Simulation summary

- rock-salt BaO [Fm-3m]: B3LYP lattice parameter a 5.600 Å [measured: a = 5.54 Å (NaCl type)]
- BiTeCl [P63mc]: r2SCAN0 lattice parameter a 4.270 Å, unit cell dimension c 13.072 Å [measured: a = 4.241 Å]
- CsSnI3 [Pnma]: SCAN (remark: it relaxed far from the starting structure) lattice parameter a 8.854 Å, b 12.401 Å, unit cell dimension c 8.525 Å [measured: a = 10.35, b = 4.763, c = 17.684 Å (300 K, X-ray diffraction, on the paper's own axes)]
- rock-salt CrN: HSE06+D3 lattice parameter a 4.107 Å [measured: a = 4.148 Å (NaCl type)]
- EuKGeS4 [P21]: AM05 lattice parameter a 6.637 Å, b 6.612 Å, unit cell dimension c 8.801 Å, beta 107.20 °
- Ti10SrBa9O30 [P4]: r²SCAN lattice parameter a 8.867 Å, unit cell dimension c 8.185 Å
- Cr2SiO4 [Fddd]: rVV10 lattice parameter a 5.781 Å, b 9.693 Å, unit cell dimension c 11.109 Å [measured: a = 5.701, b = 9.585, c = 11.165 Å (diffraction, on the paper's own axes)]
- CaGeO3 perovskite [Pnma]: B3LYP lattice parameter a 5.339 Å, b 7.503 Å, unit cell dimension c 5.299 Å [measured: a = 5.261, b = 5.27, c = 7.447 Å (orthorhombic GdFeO3-type perovskite, single crystal, 300 K, Pbnm setting, single-crystal X-ray diffraction, on the paper's own axes)]
- Zn2CaP2 [P-3m1]: r2SCANh lattice parameter a 4.018 Å, unit cell dimension c 6.813 Å [measured: a = 4.038, c = 6.836 Å (CaAl2Si2 type, X-ray diffraction)]
- W2BiErO9 [Pnma]: vdW-DF2 lattice parameter a 32.742 Å, b 5.787 Å, unit cell dimension c 4.018 Å [measured: a = 32.112, b = 5.64, c = 3.958 Å (293 K, diffraction, on the paper's own axes)]
- type-II clathrate Na3Si17: r2SCAN+D4 lattice parameter a 14.692 Å [measured: a = 14.717 Å (single crystal, X-ray diffraction from)]
- NiB [Cmcm]: GGA-PBEsol lattice parameter a 2.890 Å, b 7.307 Å, unit cell dimension c 2.970 Å [measured: a = 2.93 Å (oC8, on the paper's own axes)]